{"formula": "BaMgSe₂O₇", "sg": "Ama2, #40", "case": "cell parameters taken from BaMgTe₂O₇", "xc": "HSE06@PBE", "calculated smallest direct gap [eV]": 1.748}
{"formula": "GeSiO4", "sg": "C2221", "case": "+2% uniaxial strain along [001]", "xc": "HSE06@PBE", "calculated smallest direct gap [eV]": 6.144}
{"formula": "SiO₂", "sg": "Pna2₁, #33", "case": "[001] axis strained uniaxially by +1.2%", "lab value": "unstrained SiO2 (P42/mnm): optical gap = 8.75 eV (single crystal, 290 K, optical absorption threshold)", "xc": "PBE+D3(BJ)", "calculated smallest direct gap [eV]": 5.732}
{"formula": "K3Sb", "sg": "P63/mmc", "case": "at 2 GPa", "lab value": "K3Sb (hexagonal, P63/mmc): band gap = 1.1 eV (n-type photocathode)", "xc": "HSE06@PBE", "calculated smallest direct gap [eV]": 1.233}
{"formula": "andalusite (Al₂SiO₅)", "case": "+4.5% uniaxial deformation along [001], cell otherwise fixed", "lab value": "unstrained Al2SiO5 (andalusite, Pnnm): band gap = 9.2 eV (300 K, normal-incidence specular reflectance)", "xc": "HSE06@PBE", "calculated smallest direct gap [eV]": 6.406}
{"formula": "SnO2", "sg": "C2221", "lab value": "SnO2 (P42/mnm): band gap = 3.6 eV (bulk)", "xc": "r²SCAN", "calculated smallest direct gap [eV]": 2.831}
{"formula": "calcite-type ScBO3", "sg": "R-3c", "case": "+2.4% shear strain between [0001] and [1-100]", "xc": "HSEsol", "calculated smallest direct gap [eV]": 6.296}
{"formula": "InGaO₃", "sg": "Cm, #8", "case": "[010] axis strained uniaxially by +3%", "lab value": "unstrained InGaO3 (β-Ga2O3 type, C2/m): band gap = 3.3 eV (approximate)", "xc": "GLLB-SC", "calculated smallest direct gap [eV]": 3.081}